r2SCAN predicts that Zr2Cu3Be (P63/mmc, #194) has a volume of 14.4 Å³/atom.
r2SCAN+D3 predicts that TaNb2S6 (R-3m, #166) has a volume of 19.4 Å³/atom.
r2SCAN gives PdTeS (Pc) a volume of 24.4 Å³/atom.
HSEsol predicts that KAu3S2 (P63/mmc, #194) has a volume of 32.7 Å³/atom.
r2SCAN+rVV10 gives CaPb2As2 (R-3m, #166) a volume of 28.4 Å³/atom.
PBE predicts that SrEu2Ti2O7 (I4/mmm, #139) has a volume of 13.0 Å³/atom.
PBE gives Li2AgAl (F-43m, #216) a volume of 15.7 Å³/atom. When it is measured, the volume is 16.00 Å³/atom (diffraction).
optB86b-vdW predicts that TeSe5 (C2, #5) has a volume of 26.5 Å³/atom.
r2SCAN gives beta-niobium hemicarbide a volume of 14.1 Å³/atom.
r2SCAN predicts that Ba5CdPb3 (P63/mcm) has a volume of 41.5 Å³/atom.
r2SCAN+rVV10 predicts that BaTc2As2 (I4/mmm, #139) has a volume of 21.6 Å³/atom.
HSE06 gives GdOF (gadolinium oxide fluoride) (Pnma, #62) a volume of 13.0 Å³/atom.